First-principles data

Ta2ZrC3 (space group P-3m1); optB88-vdW; mean atomic volume: 12 Å^3/atom
ordered TiGa0.5Al0.5 (space group Pmm2), uniaxial [100] strain of +1.5%; DFT-LDA; mean atomic volume: 15 Å^3/atom
cristobalite-type BAsO4 (space group I-4), -1.5% biaxial strain in the (001) plane; PET-OMat-S (machine-learned potential); mean atomic volume: 12 Å^3/atom; vs measured: unstrained BAsO4 (I-4): volume 11.26 Å³/atom (diffraction)
Cd2SSe (space group I212121), +1% biaxial strain in the (001) plane; r2SCAN meta-GGA; mean atomic volume: 27 Å^3/atom